Computed values

Compound & Space group & System & experimental value & Functional & Volume per atom [Å³/atom] \\
\hline
monoclinic ordered Zr0.25Hf0.75Si & No. 6 & +1.2% isotropic strain within the (001) plane & - & PBE & 18 \\
yavapaiite-type BaO8P2Sn & - & -1.5% [010] uniaxial strain & unstrained BaO8P2Sn (C2/m): volume = 14.13 Å³/atom (293 K, diffraction) & MACE-MPA-0 (machine-learned potential) & 15 \\
rhombohedral BaMgSe2 & No. 166 & under 4 GPa & - & MACE-MPA-0 (machine-learned potential) & 26 \\
rhombohedral AlBiO6Sc2 & No. 146 & - & - & SevenNet-0 (machine-learned potential) & 12 \\